First-principles data

Rb<sub>2</sub>GeOSe<sub>2</sub> (space group P-1)
functional: r2SCAN+rVV10
electron density of states mass: 0.41 m_e
effective density of conduction states at 300 K: 6.7e+18 per cm³
distance to the next conduction band: 1.33 eV
hole mass: 2.6 m_e
hole density of states mass: 3.0 m_e
effective density of valence states at 300 K: 1.3e+20 per cm³

C<sub>8</sub>H<sub>9</sub>NO<sub>6</sub> (space group Pc)
functional: r2SCAN+rVV10
electron density of states mass: 3.4 m_e
effective density of conduction states at 300 K: 1.5e+20 per cm³
distance to the next conduction band: 0.00 eV
hole mass: 3.9 m_e
hole density of states mass: 5.5 m_e
effective density of valence states at 300 K: 3.2e+20 per cm³

K<sub>2</sub>GeCl<sub>4</sub>F<sub>2</sub> (space group C2/m)
functional: DFT (r2SCAN)
electron density of states mass: 0.82 m_e
effective density of conduction states at 300 K: 1.9e+19 per cm³
distance to the next conduction band: 3.11 eV
hole mass: 1.7 m_e
hole density of states mass: 2.7 m_e
effective density of valence states at 300 K: 1.1e+20 per cm³

InNa<sub>6</sub>F<sub>12</sub> (space group R-3)
functional: DFT (r2SCAN)
electron density of states mass: 2.1 m_e
effective density of conduction states at 300 K: 7.9e+19 per cm³
distance to the next conduction band of its spin: 0.33 eV
hole mass: 8.3 m_e
hole density of states mass: 17 m_e
effective density of valence states at 300 K: 1.8e+21 per cm³

half-Heusler LuNiSb (space group F-43m)
functional: DFT (r2SCAN)
electron density of states mass: 2.6 m_e
effective density of conduction states at 300 K: 1e+20 per cm³
distance to the next conduction band: 1.69 eV
hole mass: 0.30 m_e
hole density of states mass: 0.93 m_e
effective density of valence states at 300 K: 2.3e+19 per cm³
observed: hole mass = 1.2 m_e (300 K, density-of-states mass)

CsBaPaO4 (space group I4mm)
functional: DFT (r2SCAN)
electron density of states mass: 18 m_e
effective density of conduction states at 300 K: 1.9e+21 per cm³
distance to the next conduction band: 0.14 eV
hole mass: 2.8 m_e
hole density of states mass: 4.8 m_e
effective density of valence states at 300 K: 2.6e+20 per cm³

LiSbF<sub>4</sub> (space group P2<sub>1</sub>3)
functional: DFT (r2SCAN)
electron density of states mass: 9.1 m_e
effective density of conduction states at 300 K: 6.9e+20 per cm³
distance to the next conduction band: 0.00 eV
hole mass: 10 m_e
hole density of states mass: 23 m_e
effective density of valence states at 300 K: 2.7e+21 per cm³

Ca<sub>3</sub>Tl<sub>2</sub>Cl<sub>8</sub> (space group C2/m)
functional: r2SCAN+rVV10
electron density of states mass: 2.8 m_e
effective density of conduction states at 300 K: 1.2e+20 per cm³
distance to the next conduction band: 0.03 eV
hole mass: 2.6 m_e
hole density of states mass: 5.0 m_e
effective density of valence states at 300 K: 2.8e+20 per cm³